Computed values

At the r2SCAN level, Nb4AlSiN2 (#187) shows a theoretical band gap of 0.0 eV.

At the r2SCANh level, bismuth indium selenide (BiInSe3) (#160) shows a theoretical smallest direct gap of 1.465 eV.

According to HSE06, Ca3GeO (Imma) has a volume of 21 Å³ per atom. Experimentally, Ca3GeO (Pm-3m) has a volume of 21.14 Å³/atom (diffraction).

At the r2SCAN level, calcium scandium tantalum oxide (Ca2ScTaO6) (#87) shows a formation energy of -3.5 eV per atom.

According to r2SCAN, scandium ruthenium rhodium boride (ScRuRh2B) (#123) has a resistivity from phonons at 300 K (in the basal plane) of 21.00 μΩ cm, a resistivity from phonons at 300 K (along c) of 13.44 μΩ cm, an electron-phonon coupling constant λ of 0.277 and an electrons' mean free path at 300 K of 9.672 nm.

At the r2SCAN level, Ti4GaSiC2 (P-6m2) shows a volume of 13 Å³ per atom.

According to SOGGA11, intermetallic AlHfIr2 (#225) has a theoretical band gap of 0.0 eV.

According to r2SCAN, Cs4ZnAsP (#160) has a volume of 45 Å³ per atom.